When PbMn2Cl6 in P-31m, No. 162 (uniaxial [0001] strain of +1%) is calculated with r²SCAN (remark: doubtful), the m_h* (harmonic average over directions) is 1.558 m_0.
When In6AlP5Sb2 in R3m, No. 160 (+2.4% (0001) biaxial strain) is calculated with r²SCAN, the average volume per atom is 28 Å³ per atom.
When Pd2Si3 in P6_3/mmc, No. 194 (lattice parameters set to Pd2Ge3 values) is calculated with r²SCAN, the density of states N(E) averaged over approximately E_F ± 0.2 eV is 0.301 states/eV per atom.
When GaAlAs2 in P-4m2, No. 115 (shear strain of +3.6% between the [100] and [001] directions) is calculated with GW (G₀W₀@PBE), the computed energy gap is 1.6 eV.
We ran HSE on SnCl2F in I4/mmm, No. 139 and found that its ΔE_f is -1.4 eV per atom.
When CaIr2In2 in I4/mmm, No. 139 (initial structure: Fmmm) is calculated with MACE-MPA-0 (machine-learned potential), the elastic modulus C44 is 20.54 GPa, the ν_VRH is 0.387, the longitudinal sound velocity v_l (polycrystalline) is 3.445 km/s, the polycrystalline transverse sound velocity is 1.482 km/s and the θ_D^el is 177.3 K.
We ran PET-OMat-S (machine-learned potential) on PtNi7 in Cmmm, No. 65 and found that its average volume per atom is 11 Å³ per atom.
We ran r²SCAN on ZrTi2Si2 in P4/mbm, No. 127 and found that its lattice parameter a is 6.934 Å, its c-axis length is 3.391 Å, its ρ is 4.954 g cm⁻³, its average nearest-neighbor distance is 2.565 Å, its min. Zr–1NN distance is 2.751 Å and its distance from zirconium to the furthest atom in its first coordination sphere is 3.391 Å.
We ran GGA-PBEsol on MnGa2Al6 in P-62m and found that its ΔE_f is -0.1 eV per atom.
When Pb3SrTa2O9 in P-3m1 is calculated with r²SCAN (remark: doubtful), the m_h* (harmonic average over directions) is 2.523 m_0.
When TaNbS4 in P-3m1, No. 164 (+2% (0001) biaxial strain) is calculated with r²SCAN, the density of states N(E) averaged over approximately E_F ± 0.4 eV is 0.681 states/eV per atom.
We ran r²SCAN on Al2SSe2 in I4_1md, No. 109 (under 2 GPa) and found that its computed minimum direct band gap is 2.978 eV.
When TiSTe in P3m1 (+3.6% biaxial strain in the (0001) plane, other dimensions held) is calculated with HSE03 (remark: doubtful: the gap is so narrow that the bands may be crossed or inverted), the computed minimum direct band gap is 0.340 eV.
We ran GW (G₀W₀@r²SCAN) on Cs2GeF6 in Fm-3m, No. 225 and found that its computed minimum direct band gap is 10.82 eV.
We ran PET-OMat-S (machine-learned potential) on Pt8Sn in I4/mmm, No. 139 and found that its ΔE_f is -0.2 eV per atom.
We ran r²SCAN+rVV10 on r-BN in R3m (+4.5% shear strain between [1-100] and [11-20]) and found that its conduction-band effective mass is 0.48 m_0.
When Al3BAs3Sb in Amm2, No. 38 is calculated with HSE, the average volume per atom is 22 Å³ per atom.
We ran TPSSh on SrO2 in Pnma, No. 62 (+0.8% (001) biaxial strain) and found that its computed energy gap is 4.1 eV.
We ran GGA-PBEsol on In2NAs in P3m1, No. 156 and found that its average volume per atom is 21 Å³ per atom.
When InS in Pnnm, No. 58 (uniaxial [100] strain of +1.5%) is calculated with HSE, the lattice parameter a is 4.954 Å, the b-axis lattice constant is 10.53 Å, the c-axis length is 3.948 Å, the ρ is 4.739 g cm⁻³, the average nearest-neighbor distance is 2.517 Å and the min. In–1NN distance is 2.517 Å. In experiments on InS (orthorhombic, Pnnm), a = 4.451, b = 10.65, c = 3.946 Å (single crystal, 275 K, single-crystal X-ray diffraction, on the paper's own axes). In experiments on unstrained InS (Pnnm), the density is 5.18 g/cm³.
When CuAgNi2Al2 in Amm2, No. 38 is calculated with r²SCAN+rVV10, the average volume per atom is 13 Å³ per atom.
We ran GGA-PBEsol on K2TeI2Br2 in Pmmn and found that its energy relative to the Fmmm ordering is 5.552 meV atom⁻¹.
When TiNi5Cu2 in I4/mmm (+1.6% biaxial strain in the (001) plane, other dimensions held) is calculated with HSE, the density of states N(E) averaged over approximately E_F ± 0.2 eV is 0.228 states/eV per atom, the E_strain is 6.599 meV atom⁻¹ and the average in-plane stress (σ_xx + σ_yy)/2 (tensile > 0) is 5.672 GPa.
When Ag9InSn2 in P-6m2 is calculated with PET-OMat-S (machine-learned potential), the average volume per atom is 20 Å³ per atom.